Calculated properties

At the r²SCAN level, CuInTe2 (Cm) shows a V/N of 30.3 Å3/atom. In experiments on CuInTe2 (I-42d), the volume is 29.33 Å³/atom (diffraction).
At the r2SCAN+D3(BJ)-ATM level, Na2LiRhH6 (Fm-3m) shows a formation energy from the elements of -0.46 eV per atom.
According to PET-OMat-S+D3(BJ) (machine-learned potential), PbHg2ZnTe4 (P3m1) (remark: without LO-TO splitting) has a top zone-centre optical mode of 170 cm^-1.
According to vdW-DF3-opt2, CdSnGe2O6 (R3) (remark: doubtful: it relaxed to a cell whose proportions differ from the given one's by over 8%) has a conduction-band effective mass of 0.84 m0.
According to GGA-PBEsol, trigonal SrMgAu2Si2 (P-3m1) (lattice parameters set to SrMgCu2Si2 values) has a frequency of the lowest Γ-point optical mode (negative values denote imaginary frequencies) of 74.14 cm^-1.
According to SG4, Tl2GeS (I-42d) has a formation energy from the elements of 0.12 eV per atom.
At the r²SCAN level, monoclinic BaAg2TiF8 (P2/m) ((100) in-plane biaxial strain of +0.75%) shows a V/N of 15.9 Å3/atom.
According to GGA-PBEsol, hexagonal La2PdAgGe2 (P-6m2) has a V/N of 22.9 Å3/atom.